{"formula": "BaPd₂Sb", "sg": "R3̄m", "xc": "HSE06", "remark": "without LO-TO splitting", "top optical phonon [cm⁻¹]": 173}
{"formula": "orthorhombic tin(II) sulfide", "sg": "Pnma", "case": "at 1.5 GPa", "xc": "PBEsol", "volume [Å³ per atom]": 22.7, "measured": "SnS (Pnma) at ambient pressure: volume 24.54 Å³/atom (diffraction)"}
{"formula": "Ca₂CrMoO₈", "sg": "I4̄m2", "xc": "rMS-RPBEl", "hole mass (harmonic mean over directions) [m_e]": 8.394, "energy of mixing from CaCrO4 and CaMoO4 in the I41/amd structure [meV/atom]": -0.518}
{"formula": "Ti5Si", "sg": "R32", "xc": "r2SCAN", "energy of formation [eV per atom]": -0.32}
{"formula": "HfRuRhGa", "sg": "F4̄3m", "case": "+4.5% biaxial strain in the (001) plane", "xc": "r2SCAN", "volume [Å³ per atom]": 16.0}
{"formula": "VCo₂Zn", "sg": "P4/mmm", "case": "+4.5% shear strain between [110] and [001]", "xc": "r2SCAN", "remark": "without LO-TO splitting", "top optical phonon [cm⁻¹]": 296}
{"formula": "La3PdAl3Si2", "sg": "P-62m", "xc": "r2SCAN", "density of states within about 0.2 eV of the Fermi level [states/eV per atom]": 0.495}
{"formula": "NbTiC", "sg": "P4/nmm", "xc": "PBEsol", "Poisson's ratio (Hill average)": 0.269, "longitudinal speed of sound in a polycrystal [km/s]": 7.466, "transverse speed of sound in a polycrystal [km/s]": 4.199, "elastic Debye temperature [K]": 587.2}
{"formula": "Y3LuCo4", "sg": "Cm", "xc": "PBEsol", "energy of formation [eV per atom]": -0.19}
{"formula": "Cu4Sn2S2Te3Se", "sg": "P1", "xc": "HSE06", "calculated band gap [eV]": 0.53}
{"formula": "Sc₃Pd₂Ga₃Si", "sg": "P6̄2m", "xc": "PET-OMAD-S (machine-learned potential)", "bulk modulus [GPa]": 104}
{"formula": "NiCu₂In", "sg": "P4/mmm", "xc": "LDA", "energy of formation [eV per atom]": -0.05}
{"formula": "ScZrRuAu", "sg": "P4mm", "case": "on the lattice of ScZrRuRh", "xc": "r2SCAN", "density of states within about 0.2 eV of the Fermi level [states/eV per atom]": 0.601, "Drude plasma energy (mean over directions) [eV]": 5.027, "Drude plasma energy (in the basal plane) [eV]": 4.731, "Drude plasma energy (along c) [eV]": 5.571, "resistivity times mean free path, ρλ (mean over directions) [10⁻¹⁶ Ω m²]": 10.82, "resistivity times mean free path, ρλ (in the basal plane) [10⁻¹⁶ Ω m²]": 12.09}
{"formula": "κ-Co3AlC", "sg": "Pm-3m", "xc": "PBEsol", "lowest optical phonon at the zone centre (negative if imaginary) [cm⁻¹]": 188.8}
{"formula": "silver indium telluride (AgInTe₂)", "sg": "I4̄2m", "case": "-0.5% biaxial strain in the (110) plane", "xc": "PBEsol", "remark": "without LO-TO splitting", "top optical phonon [cm⁻¹]": 213, "measured": "unstrained AgInTe2 (I-42d): highest zone-centre phonon 168 cm⁻¹ (far-infrared reflectivity)"}
{"formula": "LiInSb", "sg": "P-3m1", "xc": "PBEsol", "shear modulus (Hill average) [GPa]": 19.59, "Young's modulus (Hill average) [GPa]": 49.62, "elastic constant C11 [GPa]": 64.03, "elastic constant C12 [GPa]": 19.64, "elastic constant C13 [GPa]": 22.69, "elastic constant C33 [GPa]": 60.20}